tetragonal LaOCl was studied in PBEsol, where its static relative permittivity equals 16. Experiment gives LaOCl (P4/nmm) a static permittivity of 10.8 (nanostructure, along c).

orthorhombic MnNiGe (under uniaxial strain of +1.2% in the [010] direction) was studied in optB88-vdW, where its magnetization M equals 1.0 Bohr magnetons per atom.

Within PBEsol, NiHfO3 (space group R-3) (remark: doubtful: it includes the strain energy of another functional's geometry) is found to have a formation energy per atom of -2.2 eV/atom.

ordered Hf0.5Zr0.5O2 (space group P-4m2) (under biaxial strain of -0.75% in the (001) plane) was studied in LDA, where its volume equals 11 Å^3/atom.

LiTaO3 (space group P4/mbm) was studied in PBEsol, where its relative energy vs. the R3c polymorph equals 91.44 meV atom⁻¹.

Within HSE06@PBE, CdPTe3 (space group C2/m) (under uniaxial strain of -2.25% in the [100] direction) is found to have a calculated minimum direct band gap of 1.080 eV.

Within PBEsol, K2CoI4 (space group P2_1/m) (under biaxial strain of +1.6% in the (001) plane) is found to have a volume of 40 Å^3/atom.

Within PBE+U, Ca5Mn4O9 (space group Cm) is found to have a highest spin moment of any atom of 4.610 μ_B.

PbCdSe2 (space group R3m) (1 GPa) was studied in HSE06@PBE, where its calculated VBM–CBM gap equals 1.4 eV.

Within CHGNet 0.3.0 (machine-learned potential), cubic BaZrO3 (space group Pm-3m) is found to have a volume of 15 Å^3/atom. Experiment gives BaZrO3 (Pm-3m) a volume of 14.73 Å³/atom (diffraction).

ZrSiO4 (space group F-43m) was studied in HSE06@PBE, where its calculated VBM–CBM gap equals 6.5 eV. When ZrSiO4 (body-centred tetragonal, I41/amd) is measured, the band gap is 6.5 eV (approximate experimental value).

Within PET-OMAD-S (machine-learned potential), Ag3In3SnSb (space group Pm) (+2.4% biaxial strain in the (010) plane) is found to have an E_strain of 3.055 meV atom⁻¹ and an average in-plane stress (σ_xx + σ_yy)/2 (tensile > 0) of 0.791 GPa.

Within PBEsol, CaAl2S4 (space group Fd-3m) is found to have a lowest zone-centre optic mode frequency (negative when imaginary) of 119.5 cm⁻¹.

Within PBE, Pb3Ti2SnO9 (space group Pm) is found to have an effective mass of electrons of 1.54 mₑ.

cubic CsO4Cl (space group F-43m) (under biaxial strain of +2.4% in the (001) plane) was studied in PBE (remark: without LO-TO splitting), where its highest Γ-point phonon frequency equals 1012 cm⁻¹.

Within PBEsol, CrB-type CaSi (space group Cmcm) (at 6 GPa) is found to have a D(E) averaged from about 0.2 eV below to about 0.2 eV above E_F of 0.457 states/eV per atom and a m.p. of 1807 K. In the lab, CaSi (Cmcm) at ambient pressure shows a melting point of 1324 °C.

ZnTe (space group F-43m) (+1% biaxial strain in the (001) plane) was studied in PBE, where its density equals 5.381 g/cc, its mean NN distance equals 2.684 Å, its shortest Zn nearest-neighbour distance equals 2.684 Å, its distance from zinc to the furthest atom in its first coordination sphere equals 2.684 Å and its lattice strain perpendicular to the (001) planes equals -1.074 %. Experimentally, unstrained ZnTe (cubic, F-43m) has a density of 5.636 g/cm³ (single crystal, 298 K).

Within PBE0@PBE, CdZn3S3Se (space group P3m1) (+3% biaxial strain in the (0001) plane) is found to have a calculated VBM–CBM gap of 3.2 eV.

Within PBEsol, CuFeSe2 (space group P-42m) (under biaxial strain of -1.5% in the (001) plane) is found to have a lattice strain perpendicular to the (001) planes of 1.396 %.

Within revTPSS, Ge3Si7 (space group Imm2) (-1.5% biaxial strain in the (001) plane) (remark: doubtful: the gap is so narrow that the bands may be inverted) is found to have a hole eff. mass (directional harmonic avg.) of 0.186 mₑ.

Within PBE+U, Gd3LaB24 (space group P4/mmm) is found to have a calculated gap between occupied and unoccupied bands at the sampled k-points (may overestimate the band gap, reported as 0 below 0.1 eV) of 0.00 eV.

Within PBE, Sn4Se5S3 (space group Cm) (+0.5% uniaxial strain along [100]) is found to have an E_strain of 0.117 meV atom⁻¹ and a uniaxial stress (tension positive) of 0.279 GPa.

Cd5Se4Te (space group C2/m) was studied in PBEsol, where its calculated VBM–CBM gap equals 0.0 eV. Experimentally, CdSe0.8Te0.2 (alloy, P63mc) has a band gap of 1.56 eV (film, optical absorption).

Within MACE-MPA-0 (machine-learned potential), WMo5 (space group P4/mmm) (-1.6% uniaxial strain along [001]) is found to have an E_strain of 5.384 meV atom⁻¹ and a uniaxial stress (tension positive) of -6.806 GPa.